* Al1 Ga4 P5(100) surface (I-4m2, tetragonal), thickness t = 7.8 Å: DFT (PBE) calculated band gap 1.32 eV
* beta-tin Si(110) surface (I4_1/amd, tetragonal), thickness t = 10.2 Å: DFT (PBE) calculated band gap 0.00 eV; vs experiment: bulk Si (diamond cubic, Fd-3m): band gap = 1.17 eV (0 K, literature experimental gap versus temperature)
* shandite-type Ni3Sn2S2 (R-3m, rhombohedral): DFT (PBEsol) cell volume per atom 15.8 Å^3/atom; vs experiment: volume = 16.19 Å³/atom (diffraction)
* Mn(001) surface (Fm-3m, cubic), thickness t = 14.0 Å: DFT-LDA (remark: doubtful) workfunction 4.97 eV; vs experiment: Mn (I-43m): work function = 4.1 eV (photoelectric)
* C1 Hf1 N2 Ti2(010) surface (Imm2, orthorhombic), thickness t = 6.5 Å: DFT (PBEsol) density of electronic states g(E) within roughly 0.2 eV on either side of the Fermi level 0.347 states/eV per atom
* Pb1 S3 Sn2(10-10) surface (P-3m1, trigonal), thickness t = 7.2 Å: DFT (PBE) electron affinity (EA) 4.36 eV
* Ga1 In1 S2 (P-6m2, hexagonal), zinc substituting for gallium (Zn_Ga), on 1 of 8 sublattice sites: PBE+D3(BJ) (remark: doubtful) substitution energy 0.70 eV
* A15 Mo3Ge: DFT-LDA density of electronic states g(E) within roughly 0.4 eV on either side of the Fermi level 0.515 states/eV per atom